Calculated properties

r2SCAN+rVV10 predicts that cesium actinium bismuth selenide (Cs3AcBi2Se6) (space group No. 12) has a computed band gap of 2.37 eV. hybrid DFT (HSE06) gives C13H8Cu2N3O4 (space group No. 9) a computed band gap of 3.13 eV. hybrid DFT (HSE06) gives iron indium selenide (space group No. 82) a computed band gap of 2.11 eV. hybrid DFT (HSE06) predicts that aluminum arsenite (space group No. 148) has a computed band gap of 5.11 eV. hybrid DFT (HSE06) gives Fe2Pt5Ge (space group Pbam) a computed band gap of 0.00 eV. hybrid DFT (HSE06) predicts that HfTaO3N (space group No. 4) has a computed band gap of 4.19 eV. As measured, Ta0.5Hf0.5N0.5O1.5 (alloy, P21/c) has a band gap of 2.27 eV (diffuse reflectance). hybrid DFT (HSE06) gives AgBCl4 (space group No. 112) a computed band gap of 5.30 eV. hybrid DFT (HSE06) predicts that chromium pentafluoride (space group No. 15) has a computed band gap of 2.34 eV. hybrid DFT (HSE06) gives Ca5TeSe4 (space group No. 87) a computed band gap of 2.78 eV. hybrid DFT (HSE06) predicts that C18S2F10 (space group No. 2) has a computed band gap of 2.88 eV. hybrid DFT (HSE06) predicts that K2Mn2(P2O7)F2 (space group No. 60) has a computed band gap of 4.89 eV. hybrid DFT (HSE06) gives InVO(PO4) (space group No. 2) a computed band gap of 2.95 eV. DFT (r2SCAN) gives intermetallic NdCu9Al2 (space group No. 141) (remark: 4f levels left out) a computed band gap of 0.00 eV. hybrid DFT (HSE06) predicts that Sr4BiNTe (space group No. 63) has a computed band gap of 1.16 eV. hybrid DFT (HSE06) gives CaNiO3 (space group P63mc) a computed band gap of 2.94 eV. hybrid DFT (HSE06) predicts that KCoSbF6 (space group P3) has a computed band gap of 4.81 eV.